Simulation summary

rocksalt strontia (Fm-3m, No. 225) (at 5 GPa) was studied in r2SCAN meta-GGA (remark: without LO-TO splitting), where its highest-frequency Γ mode without LO–TO splitting equals 246 cm^-1. As measured, SrO (Fm-3m) at ambient pressure has a highest zone-centre phonon of 224 cm⁻¹.